DFT results

MS-B86bl run on intermetallic MgScAl6 (space group P4/mmm, no. 123), +0.5% (001) biaxial strain finished: calculated Eg = 0.00 eV
r2SCAN meta-GGA run on Ba2LiAg3In4 (space group P-4m2) finished: electronic DOS in a window of about ±0.2 eV centered on the Fermi energy = 0.692 states/eV per atom
r2SCAN meta-GGA run on chromium oxide Cr2O (space group Pbcn, no. 60) finished: electronic DOS in a window of about ±0.4 eV centered on the Fermi energy = 0.893 states/eV per atom, shear modulus (VRH average) = 123.9 GPa, E_Hill = 322.8 GPa, Poisson's ratio νH in the Hill approximation = 0.303, speed of sound (longitudinal, polycrystalline) = 7.951 km s⁻¹, transverse acoustic velocity vT in polycrystalline form = 4.229 km s⁻¹
r2SCAN meta-GGA run on uranium silver silicide UAg2Si2 (space group P4/nmm, no. 129) finished: net spin moment = 0.56 μB/atom
rev-vdW-DF2 run on zirconium sulfide ZrS3 (space group P2_1/m, no. 11), -0.75% [001] uniaxial strain finished: direction-averaged hole mass mh (harmonic mean) = 0.681 m_0, elastic strain energy = 0.229 meV per atom, uniaxial stress (tension positive) = -0.351 GPa [experiment: unstrained ZrS3 (P21/m): hole mass = 0.49 m_e (along a, nano-ARPES)]
HLE16 run on chromium ruthenium phosphide CrRuP (space group Pnma, no. 62), +0.8% (001) biaxial strain finished: largest on-site spin moment = 4.005 Bohr magnetons
DFT (PBEsol) run on intermetallic Fe3Ni (space group P2/m, no. 10), -1% [100] uniaxial strain finished: net spin moment = 2.02 μB/atom
HSE06 hybrid DFT run on silver silicide Ag7Si2 (space group P-3m1, no. 164) finished: electronic DOS in a window of about ±0.2 eV centered on the Fermi energy = 0.217 states/eV per atom
DFT (PBEsol) run on indium gallium aluminum nitride In2GaAlN4 (space group Amm2, no. 38), -0.5% [100] uniaxial strain finished: onset energy of strong light absorption (abs. coeff. 10/μm) = 2.480 eV, reflectance R at λ = 589 nm = 21.39 %, refractive index n (λ = 589 nm) = 2.660, imaginary refractive index (589 nm) = 0.372, refractive index n (λ = 193 nm) = 2.309, imaginary refractive index (193 nm) = 1.555
rev-vdW-DF2 run on Cl6 O1 S1 Ti1 (space group P-1, no. 2) finished: cell volume per atom = 24.2 Å³ per atom
DFT-LDA run on CsRbLa2O4 (space group P-6m2), -3% uniaxial strain along [1-100], other dimensions held finished: elastic strain energy = 9.295 meV per atom, uniaxial stress (tension positive) = -5.114 GPa
HSE06 hybrid DFT run on PtO (space group P63mc) finished: calculated Eg = 0.00 eV [experiment: PtO (phase not stated): band gap = 1.3 eV (anodic passive film on the metal)]
DFT (PBEsol) run on intermetallic TiTcNiAl (space group F-43m, no. 216) (remark: without LO-TO splitting) finished: maximum zone-center phonon frequency (no LO-TO splitting) = 329 cm⁻¹
r2SCAN meta-GGA run on magnesium copper zinc phosphide Mg3Cu2Zn2P4 (space group P-3m1, no. 164), -1.6% [11-20] uniaxial strain finished: cell volume per atom = 16.1 Å³ per atom
HLE17 run on Ge2 Se1 Te1, two-dimensional (2D) nanosheet, biaxially strained in plane by +1.5% finished: calculated smallest direct gap = 1.225 eV
r2SCAN meta-GGA run on In7GaP2As6 (space group Pmm2), +2% biaxial strain in the (001) plane finished: elastic strain energy = 5.533 meV per atom, average in-plane stress (tensile positive) = 1.623 GPa
DFT (PBEsol) run on intermetallic Nb8Fe (space group Fmmm, no. 69) finished: compression modulus = 192 GPa
DFT-LDA run on SrCu2O2 (space group I41/amd) (remark: doubtful: the result may owe much to the strain of another method's geometry) finished: electron effective mass m* = 1.35 m_0
r2SCAN meta-GGA run on intermetallic Ti3Rh2In3 (space group P-62m, no. 189) finished: cell volume per atom = 17.6 Å³ per atom
DFT (PBEsol) run on PbTl2Se2O8 (space group R-3m) finished: lowest ω_opt(Γ) (< 0 if imaginary) = -41.25 cm⁻¹, orientationally averaged electronic relative permittivity εr,∞ = 4.301, directionally averaged long-wavelength refractive index = 2.074, birefringence (ne − no) = 0.011
WC run on As1 B6 N1 P4 (space group P3m1, no. 156) (remark: doubtful: the gap is so narrow that the bands may be inverted) finished: direction-averaged hole mass mh (harmonic mean) = 0.348 m_0
HSE06 hybrid DFT run on gold scandium oxide AuScO2 (space group R-3m, no. 166), same cell size and shape as AgScO2 finished: electron effective mass m* = 0.59 m_0
PET-OMat-S (machine-learned potential) run on TiPdNiGa (space group F-43m) finished: cell volume per atom = 14.1 Å³ per atom
TASK run on indium gallium aluminum arsenide In3GaAl2As6 (space group Cm, no. 8) finished: direction-averaged hole mass mh (harmonic mean) = 0.205 m_0, median energy of optical transitions = 5.006 eV